{"compound": "BaVBiO6", "space_group": "P312", "method": "MS-PBEl", "formation energy per atom [eV per atom]": -1.87}
{"compound": "Al3ZnSc2", "space_group": "R-3m", "system": "-0.75% (0001) biaxial strain", "method": "DFT (PBEsol)", "D(E) averaged from about 0.2 eV below to about 0.2 eV above EF [states/eV per atom]": 0.713, "strain-induced change in total energy [meV per atom]": 1.318, "mean in-plane stress σ∥ (positive = tensile) [GPa]": -1.678}
{"compound": "AlAgNiCo", "space_group": "Pmm2", "method": "DFT (PBEsol)", "V/N [Å³/atom]": 12.7}
{"compound": "AlTi3C2N2", "space_group": "P3m1", "method": "SG4", "D(E) averaged from about 0.2 eV below to about 0.2 eV above EF [states/eV per atom]": 0.307}
{"compound": "Sn3PtS6Se2", "space_group": "P3m1", "method": "vdW-DF-cx", "remark": "doubtful: the gap is so narrow that the bands may be inverted", "effective mass of electrons [m_0]": 0.53}
{"compound": "LiAgAl2S4", "space_group": "I-4", "method": "DFT-LDA", "formation energy per atom [eV per atom]": -1.12}
{"compound": "Y2ScAlS6", "space_group": "R3", "method": "MACE-MPA-0+D3(BJ) (machine-learned potential)", "formation energy per atom [eV per atom]": -1.87}
{"compound": "Ti2Pt", "space_group": "I4/mmm", "method": "HSE06 hybrid DFT", "D(E) averaged from about 0.2 eV below to about 0.2 eV above EF [states/eV per atom]": 0.426, "average Fermi velocity [10⁵ m/s]": 6.590, "Voigt–Reuss–Hill shear modulus [GPa]": 78.42, "Young's modulus (Voigt–Reuss–Hill average) [GPa]": 205.5, "elastic stiffness coefficient c11 [GPa]": 272.5, "elastic stiffness coefficient c12 [GPa]": 143.5}
{"compound": "BaGa2S2Te2", "space_group": "Cccm", "method": "DFT (PBEsol)", "formation energy per atom [eV per atom]": -0.96}
{"compound": "Rh2NiTi3", "space_group": "P4/mmm", "method": "DFT (PBEsol)", "calculated bandgap energy [eV]": 0.00}
{"compound": "Pb2GeSi7", "space_group": "Imm2", "method": "vdW-DF-cx", "remark": "doubtful: it includes the strain energy of another functional's geometry", "formation energy per atom [eV per atom]": 0.26}
{"compound": "CdHf5", "space_group": "P4/mmm", "system": "uniaxial [100] strain of -1%", "method": "SevenNet-l3i5 (machine-learned potential)", "softest optical mode frequency at q = 0 (negative if unstable) [1/cm]": 38.73}
{"compound": "Mo2TiSiC4", "space_group": "P3m1", "method": "r2SCAN meta-GGA", "ρ [g/cc]": 5.409, "mean nearest-neighbor separation [Å]": 1.964, "lattice parameter a [Å]": 3.380, "lattice parameter c [Å]": 9.804, "avg. NN distance at the Ti site (4 neighbors) [Å]": 2.049}
{"compound": "YTeO", "space_group": "Cmce", "method": "HSE06 hybrid DFT", "V/N [Å³/atom]": 20.6}
{"compound": "NaBeAs", "space_group": "P4/nmm", "method": "PET-OMat-S+D3(BJ) (machine-learned potential)", "θD from the mean sound velocity [K]": 401.8}
{"compound": "BiCaS2Br", "space_group": "C2/m", "system": "+2% (010) biaxial strain", "method": "r2SCAN meta-GGA", "maximum distance from Br to its first-shell neighbors [Å]": 2.866, "lattice strain perpendicular to the (010) planes [%]": -0.843}
{"compound": "TaPt2", "space_group": "Cmcm", "method": "DFT (PBEsol)", "electron-phonon interaction constant lambda": 0.348, "average distance an electron travels between collisions at 300 K [nm]": 8.059}
{"compound": "Os2CaAs2", "space_group": "I4/mmm", "method": "r2SCAN meta-GGA", "V/N [Å³/atom]": 18.3}
{"compound": "AuLa3S6", "space_group": "P-1", "system": "-1.2% (001) biaxial strain", "method": "HSE06 hybrid DFT", "calculated bandgap energy [eV]": 1.58}
{"compound": "BiCu2CsCl6", "space_group": "R-3", "method": "HSE06 hybrid DFT", "calculated bandgap energy [eV]": 3.49}
{"compound": "Mg2NaCsP2", "space_group": "P4mm", "method": "DFT (PBEsol)", "θD from the mean sound velocity [K]": 244.8}
{"compound": "Pt2Na2P2S7O", "space_group": "Cm", "method": "DFT (PBEsol)", "directionally averaged hole effective mass (harmonic mean) [m_0]": 1.650, "largest normal-mode wavenumber at the simulation cell's Brillouin-zone center [1/cm]": 948.8}
{"compound": "Cu2GeS2Te", "space_group": "Cm", "method": "DFT (PBEsol)", "V/N [Å³/atom]": 20.4}
{"compound": "Ag2CO3", "space_group": "P21/m", "system": "at 4 GPa", "method": "DFT (PBEsol)", "calculated Eg^dir [eV]": 1.191}
{"compound": "copper aluminium disulphide (CuAlS2)", "space_group": "P6_3/mmc", "system": "uniaxial [11-20] strain of +1.2%", "method": "r2SCAN meta-GGA", "softest optical mode frequency at q = 0 (negative if unstable) [1/cm]": 25.92, "one-third of the trace of the high-frequency dielectric tensor": 6.229, "direction-averaged n(0)": 2.496, "experiment": "unstrained CuAlS2 (chalcopyrite, I-42d): refractive index = 2.4"}
{"compound": "ZnAg2SiO4", "space_group": "I-42m", "method": "N12", "formation energy per atom [eV per atom]": -1.43}
{"compound": "AlCu2BSe4", "space_group": "I-4", "method": "WC", "directionally averaged hole effective mass (harmonic mean) [m_0]": 0.394}
{"compound": "Ta3Sn", "space_group": "Cmcm", "method": "r2SCAN+SOC", "D(E) averaged from about 0.2 eV below to about 0.2 eV above EF [states/eV per atom]": 0.747}
{"compound": "RbNaIn2Si2", "space_group": "P4mm", "method": "HSEsol", "D(E) averaged from about 0.2 eV below to about 0.2 eV above EF [states/eV per atom]": 0.121}
{"compound": "gahnite (zinc aluminate)", "method": "DFT (PBEsol)", "V/N [Å³/atom]": 9.5, "experiment": "volume = 9.46 Å³/atom (diffraction)"}
{"compound": "AlBNP", "space_group": "Pmc2_1", "system": "-1.5% (100) biaxial strain", "method": "WC", "calculated bandgap energy [eV]": 0.71}
{"compound": "CsLa2NaTe4", "space_group": "P2/m", "method": "HSE06 hybrid DFT", "formation energy per atom [eV per atom]": -1.62}